Q: What does evGW0@PBEsol give for scandium yttrium oxide (ScYO3) (R-3, rhombohedral) (at the lattice parameters of ScInO3)?
A: The calculated minimum direct band gap is 6.858 eV.

Q: What does Stillinger-Weber (force field) give for Zn2HgSe2Te (Cm, monoclinic)?
A: The bulk modulus K is 64 GPa.

Task: estimate the DFT (r2SCAN) result for copper magnesium aluminum sulfide (CuMg2AlS4) (I-42m, tetragonal).
Answer: ΔHf -1.31 eV/atom

Q: What does DFT (r2SCAN) give for sodium gold sulfide (NaAuS) (Cmcm, orthorhombic) (remark: doubtful: two programs disagree under PBEsol)?
A: The electron band mass is 0.46 m_0.

Task: estimate the r2SCAN+D3(BJ) result for Ta2CSe2 (C2/m).
Answer: lattice parameter along the a axis 5.753 Å, b-axis length 3.318 Å, c 9.252 Å, density ρ 10.22 g cm⁻³, mean distance to the closest neighbouring atom 2.381 Å and average distance from Ta to its 3 nearest neighbors 2.235 Å

Task: estimate the DFT (r2SCAN) result for rubidium magnesium thallium fluoride (RbMgTlF4) (I4mm, tetragonal) ((001) plane strained biaxially by -2.4%).
Answer: out-of-plane strain normal to (001) 2.225 %

Task: estimate the DFT (LDA) result for the Ru-Co-Al compound RuCo3Al4 (P4/mmm, tetragonal).
Answer: ΔHf -0.65 eV/atom

Task: estimate the MS-B86bl result for Pt3S4TeSe (Cm, monoclinic) (remark: doubtful).
Answer: electron band mass 0.33 m_0

Task: estimate the hybrid DFT (HSE06) result for calcium sulfide (CaS3) (Aea2, orthorhombic).
Answer: lowest zone-center optical phonon frequency (negative if imaginary) -53.77 cm⁻¹

Task: estimate the hybrid DFT (HSE06) result for LiLaCoCu (C2).
Answer: volume per atom 18.9 A^3/atom

Q: What does r2SCAN+D4 give for HgTeSeS (C2/m)?
A: The electron band mass is 0.28 m_0.

Q: What does r2SCAN+rVV10 give for iron cobalt germanide (Fe2CoGe) (P4/mmm, tetragonal) ((100) plane strained biaxially by +1%)?
A: The net magnetic moment μ is 1.80 μB per atom.
Experiment gives unstrained Fe2CoGe (F-43m) a saturation moment per atom of 1.35 μB (polycrystal, 5 K, SQUID magnetometry at 5 T).

Task: estimate the LAK result for Rb5NaO2Te (P4/mmm, tetragonal).
Answer: ΔHf -1.17 eV/atom

Q: What does SevenNet-l3i5 (machine-learned potential) give for barium strontium indium oxide (Ba2SrIn4O9) (R32, rhombohedral) (remark: doubtful: the cell and its end members may not have kept one structure)?
A: The Ba3In4O9–Sr3In4O9 mixing energy (R32 endmembers as reference) is 13.29 meV atom⁻¹.

Q: What does DFT (r2SCAN) give for YZrInGa (F-43m)?
A: The density ρ is 6.723 g cm⁻³, the mean distance to the closest neighbouring atom is 3.081 Å, the lattice parameter along the a axis is 7.116 Å and the average Zr-site bond length (8 nearest neighbors) is 3.081 Å.

Q: What does r2SCAN-L give for the Hf-Mo-Au compound Hf2MoAu (Fm-3m, cubic)?
A: The ΔHf is -0.25 eV/atom.

Q: What does MS0 give for Pt3Rh (Pm-3m) (at 6 GPa)?
A: The electronic density of states near the Fermi level (within about 0.2 eV) is 1.595 states/eV per atom and the mean Fermi speed is 3.484 10⁵ m/s.

Q: What does vdW-DF-cx give for scandium indium gallium nitride (ScInGa2N4) (I-4, tetragonal)?
A: The volume per atom is 13.1 A^3/atom.

Q: What does r2SCAN+SOC give for rubidium bromide (RbBr2) (C2/m, monoclinic)?
A: The volume per atom is 41.3 A^3/atom.

Q: What does PET-OMAD-S+D3(BJ) (machine-learned potential) give for BaSeSO6 (R3, rhombohedral) ((0001) biaxial strain, ε∥ = +1.6%, ε⊥ = 0)?
A: The lowest zone-center optical phonon frequency (negative if imaginary) is 43.50 cm⁻¹.

Task: estimate the DSH result for Sn3SeS5 (R3) (-2.25% uniaxial strain along [11-20]).
Answer: calculated minimum direct band gap 2.447 eV

Q: What does DFT-PBEsol give for RbCsAg3AuAs2 (Cm, monoclinic)?
A: The ΔHf is -0.14 eV/atom.

Task: estimate the r2SCAN+SOC result for kesterite-type Cu2ZnGeTe4.
Answer: calculated E_gap 0.00 eV

Q: What does DFT (LDA) give for gamma-TiAl (P4/mmm, tetragonal) (uniaxial [001] strain of -2%)?
A: The electronic density of states near the Fermi level (within about 0.2 eV) is 0.898 states/eV per atom, the mean Fermi speed is 3.684 10⁵ m/s, the E_strained − E_unstrained is 1.640 meV atom⁻¹ and the axial stress under uniaxial loading (tensile positive) is -1.708 GPa.